Simulation summary

IrGe (Pnma); BLYP; electronic density of states near the Fermi level (within about 0.2 eV) 0.546 states/eV per atom
TaTi2 (#227); DFT-PBEsol (remark: without LO-TO splitting); highest optical phonon frequency at Γ 357 1/cm
V2AlC MAX phase (P63/mmc); PET-OMat-S (machine-learned potential); heat of formation -0.55 eV/atom; vs experimental value: formation enthalpy = -188 kJ/mol, or -0.488 eV per atom (give or take 0.037, at 298 K, from a reaction's equilibrium temperature)
RuTiTaO6 (#102); BEEF-vdW; calculated electronic band gap 0.00 eV
Ru5Ir2Si2Ge2 (#156); PET-OMat-S (machine-learned potential); V/N 14.9 A^3/atom
La3Ni2N3P2 (#139); DFT-r2SCAN; electronic density of states near the Fermi level (within about 0.2 eV) 0.303 states/eV per atom
Ta2MoO8 (#65); DFT (LDA); V/N 13.5 A^3/atom
RaPb2P2 (#164); DFT-r2SCAN; V/N 32.4 A^3/atom
Ni2In (#63), ε_[100] = +1.5%, uniaxial; DFT-PBEsol; electronic density of states near the Fermi level (within about 0.2 eV) 0.706 states/eV per atom; E_strained − E_unstrained 0.483 meV per atom; uniaxial stress (tension positive) 0.943 GPa
delafossite ScCuO2 (#166); DFT-PBEsol; C33 392.1 GPa; C44 18.54 GPa; VRH Poisson's ratio 0.359; speed of sound (longitudinal, polycrystalline) 6.731 km/s; transverse wave speed c_T in a polycrystalline solid 3.153 km/s; elastic-constant Debye temperature T_D 454.1 K
CoAg5 (P4/mmm); MACE-MPA-0 (machine-learned potential); bulk modulus K 92 GPa
SnS2 (R-3m), +2.4% uniaxial strain along [1-100]; rev-vdW-DF2; E_strained − E_unstrained 4.249 meV per atom; uniaxial stress (tension positive) 2.459 GPa
Mg3La2LuN3O3 (#12); AM05 (remark: doubtful: it includes the strain energy of another functional's geometry); heat of formation -1.99 eV/atom
Hf2Ir3Ni3 (#47); MS-PBEl; electronic density of states near the Fermi level (within about 0.2 eV) 0.793 states/eV per atom
orthorhombic lead(II) oxide, ε_[001] = -1.6%, uniaxial; r2SCAN+D3(BJ); calculated minimum direct band gap 2.738 eV; vs experimental value: unstrained PbO (P4/nmm): smallest direct gap = 2.84 eV (300 K, optical absorption)
BaGa2B2S7 (#155); DFT-r2SCAN; electron effective mass 0.75 m_e
KCdCrBr6 (P312), +1% biaxial strain in the (0001) plane; DFT-HSE06; unit-cell edge length a 6.990 angstrom; lattice constant c 7.205 angstrom; mass per unit volume 3.720 g/cm^3; average nearest-neighbor distance 2.649 angstrom; minimum first-shell distance around Br 2.527 angstrom; distance from bromine to the furthest atom in its first coordination sphere 2.795 angstrom
CoAg (#11); DFT-PBEsol; average distance from the Co site to its 12 nearest neighbors 2.705 angstrom
manganese pyrovanadate (#15); DFT-HSE06 (remark: doubtful: it includes the strain energy of another functional's geometry); heat of formation -2.34 eV/atom
2H-WTe2 (P63/mmc), -1.5% uniaxial strain along [11-20]; r2SCAN+rVV10; unit-cell edge length a 3.539 angstrom; lattice constant c 14.29 angstrom; mass per unit volume 9.493 g/cm^3; average nearest-neighbor distance 2.719 angstrom; minimum first-shell distance around Te 2.719 angstrom; distance from tellurium to the furthest atom in its first coordination sphere 2.730 angstrom; vs experimental value: unstrained WTe2 (orthorhombic, Pmn21): density = 9.43 g/cm³ (298 K)
Al6Si5 (#167); DFT-r2SCAN; bulk modulus K 82 GPa
C20H17N3O3 (#1), at a pressure of 1.5 GPa; rVV10; calculated minimum direct band gap 2.884 eV
ordered TiSe0.75Te1.25, freestanding sheet; DFT-r2SCAN; electronic density of states near the Fermi level (within about 0.2 eV) 0.364 states/eV per atom
RbAu3S2 (#12); DFT-HSE06; calculated electronic band gap 2.30 eV
HgMnTe2 (P3m1); PET-OMat-S (machine-learned potential) (remark: not the ground state); C44 9.88 GPa; VRH Poisson's ratio 0.349; speed of sound (longitudinal, polycrystalline) 2.852 km/s; transverse wave speed c_T in a polycrystalline solid 1.375 km/s; elastic-constant Debye temperature T_D 141.7 K
NpZn3 (#221); DFT (LDA) (remark: not the ground state); total magnetic moment per atom 0.00 μ_B/atom
C10H6O6 (#15), at a pressure of 3 GPa; r2SCAN+rVV10; electron effective mass 2.27 m_e
SrTaSbO6 (#149); DFT-r2SCAN (remark: doubtful); reciprocal of the direction-averaged inverse hole effective mass 6.329 m_e
Hf2SnSSe5 (#156), biaxial ε_∥ = -2%, (0001) plane; HSE06+D3; electron effective mass 0.40 m_e
CoNi5 (#189); DFT-r2SCAN; electronic density of states near the Fermi level (within about 0.2 eV) 1.325 states/eV per atom; spin polarization P close to the Fermi level -78.48 %; largest atomic spin magnetic moment 2.020 μB
ZnHfO3 (#161); DFT-r2SCAN; calculated electronic band gap 4.25 eV
Rb3K2LiP2 (#166); DFT-PBEsol; bulk modulus K 16 GPa